First-principles data

We ran DFT (r2SCAN) on an In₄PtY(0 1 0) slab (#63) and found that its surface energy is 0.92 J/m^2.
We ran DFT (r2SCAN) on OTlZr₃ (#63) and found that its compression modulus is 134 GPa.
We ran DFT (r2SCAN) on Au₄Ba₅ (#64) and found that its calculated energy band gap is 0.00 eV.
We ran Boltzmann equation in r²SCAN on Mo₂O₃ (#167) (remark: without scattering by electrons) and found that its lattice thermal conductivity anisotropy ratio κ_max/κ_min at 300 K (BTE, r2SCAN) is 1.41, its lattice thermal conductivity along the least conductive direction at 300 K (r2SCAN) is 34.46 W/(m·K) and its κl,avg (300 K, phonon BTE, r2SCAN) is 39.13 W/(m·K).
When Ga₂GeSe (#122) (temperature: 300) is calculated with hybrid DFT (HSE06), the largest eigenvalue of the κl tensor at 300 K (HSE06 + BTE) is 9.10 W/(m·K), the HSE06-BTE average κ_lat at 300 K with no isotope scattering is 9.21 W/(m·K), the Γ_4ph/Γ_total of heat-carrying modes (300 K, BTE, HSE06) is 10.0 %, the phonon MFP at 50% of cumulative κL at 300 K from the HSE06 Boltzmann transport equation is 85.0 nm, the phonon thermal conductivity along a at 300 K from the BTE with HSE06 force constants is 9.10 W/(m·K) and the bb component of the lattice thermal conductivity tensor at 300 K (BTE with HSE06 force constants) is 9.10 W/(m·K).
When LaCoSiN (P4/nmm) is calculated with DFT (r2SCAN), the compression modulus is 157 GPa.
When HgMg₂S₅Zn₂ (#119) is calculated with DFT (r2SCAN), the total magnetic moment per atom is 0.00 μB/atom.
We ran hybrid DFT (HSE06) on Be₅Se₂Te₃ (#119) and found that its calculated smallest direct gap is 2.68 eV.
We ran DFT (r2SCAN) on K5Bi2Sb2 (C2/m) and found that its signed spin polarisation of the current (majority +, minority −) is 0.00 %, its lowest plasma frequency ωp along any direction is 0.43 eV, its highest Drude plasma frequency along any direction is 1.85 eV, its ρλ product is 117.2 10⁻¹⁶ Ω m², its best-axis ρλ product is 47.4 10⁻¹⁶ Ω m² and its ρ0λ along the worst transport axis is 735.7 10⁻¹⁶ Ω m².
We ran r²SCAN+U on RaNiS2 (Cmcm) and found that its total magnetic moment per atom is 0.00 μB/atom.
We ran DFT (r2SCAN) on CNTi₂ (#166) and found that its density is 5.16 g cm⁻³, its decomposition energy ΔEd (compound minus competing phases) is 8 meV/atom, its cohesive energy per atom is 6.94 eV atom⁻¹ and its density of states at the Fermi level is 0.33 per eV per atom.
When Y2SiP (Cmcm) is calculated with Boltzmann equation in r²SCAN, the coherence fraction κC/(κP + κC) at 300 K from r2SCAN BTE calculations is 0.82 % and the average frequency-normalised phonon linewidth at 300 K (Boltzmann transport, r2SCAN) is 0.83 %.
We ran DFT (r2SCAN) on LaHg3 (P63/mmc) and found that its E_form is -0.51 eV atom⁻¹.
We ran DFT (r2SCAN) on PbSi₃Zr₂ (#59) and found that its modulus of elasticity in shear is 64 GPa and its E is 160 GPa.
We ran r²SCAN's bands fitted to HSE06's (with spin-orbit coupling) on GaAl4Sb5 (I-4) (temperature: 900, bands: hse06, carriers: holes, doping: 19) and found that its bandgap of the input band structure (HSE06 with SOC) is 1.44 eV.
When an InSc₂Sn₃(1 1 6) slab (#141) is calculated with DFT (r2SCAN), the surface energy is 0.87 J/m^2.
We ran HSEsol on Cd2SnGeP4 (I-4) and found that its E_form is -0.14 eV atom⁻¹.
When Cr₃Mg₂S₈Y (#166) is calculated with hybrid DFT (HSE06), the calculated smallest direct gap is 2.73 eV and the calculated Eg (with SOC) is 2.54 eV.
When PbFCl-type BrFSr is calculated with DFT (r2SCAN), the total magnetic moment per atom is 0.00 μB/atom.
When Cd₂Na₂O₆Te (#12) is calculated with hybrid DFT (HSE06), the calculated energy band gap is 3.00 eV.
We ran r²SCAN+rVV10 on Bi₃SbSe₆ (#160) and found that its density is 7.09 g cm⁻³, its decomposition energy ΔEd (compound minus competing phases) is 8 meV/atom and its cohesive energy per atom is 3.06 eV atom⁻¹.
When CoPd₃Sc₄ (#229) (double counting: fixed, kelvin: 600) is calculated with r²SCAN+DMFT at 600 K with a fixed double counting, the relative DMFT spectral weight of the magnetic ions at the poorer gap edge (taken as 0 for no gap or a gap set by a wide band) is 0.00 %.
When Rb2ZrSi3O9 (P63/m) is calculated with DFT (r2SCAN), the total magnetic moment per atom is 0.00 μB/atom.
When Cd₂SSe₂Zn (#44) is calculated with hybrid DFT (HSE06), the calculated smallest direct gap is 1.76 eV and the calculated Eg (with SOC) is 1.69 eV.
We ran r²SCAN+rVV10 on CuAu-type GaInP₂ and found that its compression modulus is 79 GPa.
When the (10-12) surface of Cr3GaC2 (P63/mmc) is calculated with DFT (r2SCAN), the surface energy is 1.81 J/m^2.
We ran G₀W₀@r²SCAN on MgRh₂ (#62) (start: r²SCAN) and found that its G0W0 quasiparticle lifetime of electrons 2 eV above the Fermi level is 4.1 fs, its inelastic mean free path (IMFP) of 2 eV electrons from G₀W₀ is 2.7 nm, its G0W0 hole lifetime at 2 eV is 2.0 fs, its G0W0 hole inelastic mean free path at 2 eV is 0.5 nm and its inelastic mean free path (IMFP) of 5 eV electrons from G₀W₀ is 1.68 nm.
When Sc2NiIn8 (P4/mmm) is calculated with DFT (r2SCAN), the compression modulus is 72 GPa.
When N₃ScZr₂ (#71) is calculated with DFT (r2SCAN), the electrical resistivity of a square nanowire 8 nm wide at 300 K (r2SCAN, with any SOC correction) is 20.2 μΩ·cm, the electron Drude lifetime τD at T = 300 K from r2SCAN, with spin–orbit correction if any is 7.8 fs, the electrical resistivity due to phonon scattering at 77 K in the Ziman approximation, using r2SCAN with any correction for spin-orbit interaction is 0.82 μΩ·cm, the r²SCAN intraband plasma frequency with spin-orbit coupling correction, if any is 6.94 eV, the phonon-limited TCR at 300 K is 0.462 % per K and the ratio of worst-direction to best-direction resistivity in r2SCAN, after any SOC correction is 1.42.
When cubic O₄SnW is calculated with DFT (r2SCAN) (remark: without LO-TO splitting), the highest phonon wavenumber at q = 0 (without LO–TO splitting) is 972 cm⁻¹. As measured, O4SnW (P213) has a highest zone-centre phonon of 955.8 cm⁻¹ (Raman and infrared spectroscopy).
We ran the Boltzmann equation for a metal (on r²SCAN's electron-phonon coupling, with PBEsol's spin-orbit correction) on B1 SbY and found that its r2SCAN electron mean free path at 300 K, including any spin-orbit correction is 28.1 nm, its phonon contribution to the electrical resistivity at 300 K at the r2SCAN level, with any spin-orbit coupling (SOC) correction included is 27.79 μΩ·cm, its electrical resistivity of a square nanowire 8 nm wide at 300 K (r2SCAN, with any SOC correction) is 104.6 μΩ·cm, its electron Drude lifetime τD at T = 300 K from r2SCAN, with spin–orbit correction if any is 41.8 fs, its ratio of worst-direction to best-direction resistivity in r2SCAN, after any SOC correction is 1.00 and its ρph(300 K) along the best-conducting direction (r2SCAN, SOC-corrected where applicable) is 27.79 μΩ·cm.
We ran phonons at Γ and the response to a field (r²SCAN+rVV10) on NaBeSb (P63/mmc) and found that its low-frequency dielectric constant used as input to AMSET is 12.4 and its effective polar optical phonon energy is 24 meV.